Computed values

We ran r2SCAN+rVV10 on LiKSe (P4/nmm, tetragonal) and found that its volume per atom is 24 Å³/atom. When LiKSe (P4/nmm) is measured, the volume is 24.62 Å³/atom (diffraction).
We ran HSE06 on InLiRb2F6 (Fm-3m, cubic) and found that its volume per atom is 15 Å³/atom.